First-principles data

| Compound | Symmetry | Case | Theory | Remark | Result | expt. |
|---|---|---|---|---|---|---|
| W₆Mo₂Nb₂Ta | Cm | -3% (100) biaxial strain, out-of-plane dimension fixed | r2SCAN+SOC | - | electronic density of states near the Fermi level (within about 0.4 eV) 0.399 states/eV per atom | - |
| Ag₃FeF₇ | Cmmm | - | DFT-PBEsol | - | electronic density of states near the Fermi level (within about 0.4 eV) 0.542 states/eV per atom; spin polarisation near the Fermi level 35.93 %; maximum site-projected spin moment 3.981 μB | - |
| V₂WO₆ | P4₂/mnm | uniaxially strained by +0.75% along [100] | DFT-r2SCAN | - | electronic density of states near the Fermi level (within about 0.4 eV) 0.367 states/eV per atom; spin polarisation near the Fermi level 99.22 %; maximum site-projected spin moment 1.567 μB; energy relative to the unstrained structure 0.312 meV per atom; axial stress under uniaxial loading (tensile positive) 1.161 GPa | unstrained V2WO6 (P42/mnm): ordered moment = 0.9 μB (for V, neutron powder diffraction) |
| Ni₃CoSi₄ | Pmc2₁ | biaxially strained by -4.5% in the (001) plane | DFT (LDA) | - | electronic density of states near the Fermi level (within about 0.4 eV) 0.285 states/eV per atom | - |
| LaMnGe | Pmmn | spins parallel | DFT-r2SCAN | doubtful: it relaxed to a cell whose proportions differ from the given one's by over 8% | electronic density of states near the Fermi level (within about 0.4 eV) 0.588 states/eV per atom; spin polarisation near the Fermi level -49.45 %; maximum site-projected spin moment 3.946 μB | LaMnGe (P4/nmm): ordered moment = 3.58 μB (for Mn, 2 K, neutron powder diffraction) |
| Bi₆Sn₃Ce₂La | C2/m | - | HISS | - | electronic density of states near the Fermi level (within about 0.4 eV) 0.700 states/eV per atom | - |
| Ag₂NiPd₉ | P4/mmm | - | DFT-PBEsol | - | electronic density of states near the Fermi level (within about 0.4 eV) 1.266 states/eV per atom; spin polarisation near the Fermi level -20.77 % | - |
| La₆As₂SbBi₃ | C2/m | - | TM | - | electronic density of states near the Fermi level (within about 0.4 eV) 0.215 states/eV per atom | - |
| AgY₂Mg | I4̄m2 | - | DFT-r2SCAN | - | electronic density of states near the Fermi level (within about 0.4 eV) 0.911 states/eV per atom; energy relative to the ordered P4mm structure 13.30 meV per atom | - |
| C₁₄H₁₈Ag₂Cl₄P₂ | C2/m | - | rVV10 | - | electronic density of states near the Fermi level (within about 0.4 eV) 0.104 states/eV per atom | - |
| Au₇PdCu | P3̄1m | - | MS1 | - | electronic density of states near the Fermi level (within about 0.4 eV) 0.363 states/eV per atom | - |
| RuHfTa₆ | Cmmm | - | DFT-r2SCAN | - | electronic density of states near the Fermi level (within about 0.4 eV) 0.949 states/eV per atom; energy relative to the ordered I4/mmm structure -26.44 meV per atom | - |